Simulation summary

BiPb2TaO6 (space group Pmm2) by r²SCAN → cell volume per atom 16.9 Å^3/atom
B3 zinc oxide by PBE+D3(BJ) → cell volume per atom 12.1 Å^3/atom [lab value: ZnO (P63mc): volume = 11.90 Å³/atom (298 K, diffraction)]
PbMgS2 (space group No. 160) by PBE → cell volume per atom 28.6 Å^3/atom
Na2Li2OSe (space group No. 160) by PBEsol → cell volume per atom 16.5 Å^3/atom
Pb5SSeTe3 (space group No. 107), ε_[001] = +0.8%, uniaxial by LDA → cell volume per atom 29.9 Å^3/atom
CsKPtCl3Br3 (space group No. 160) by PET-MAD-S 1.6 (machine-learned potential) → cell volume per atom 31.0 Å^3/atom
Cs2SnBrI5 (space group No. 107) by LDA → cell volume per atom 38.8 Å^3/atom
CCr2 (space group No. 164) by PBEsol → cell volume per atom 9.5 Å^3/atom
α-iron, at 8 GPa by PET-OMat-S (machine-learned potential) → cell volume per atom 10.7 Å^3/atom [lab value: Fe (Im-3m) at ambient pressure: volume = 11.77 Å³/atom (300 K, diffraction)]
LiAlTaP3 (space group No. 40) by PBEsol → cell volume per atom 19.3 Å^3/atom
KInHf2Se6 (space group Amm2) by PET-OMat-S (machine-learned potential) → cell volume per atom 29.4 Å^3/atom
Li6NI3 (space group No. 87) by PBEsol+D3(BJ) → cell volume per atom 19.5 Å^3/atom